Simulation summary

Crystal; System; Method; Volume [Å³ per atom]; observed
trigonal Te; under biaxial strain of +1.6% in the (0001) plane; PBEsol+D3(BJ); 30; unstrained Te (P3121): volume 34.00 Å³/atom (diffraction)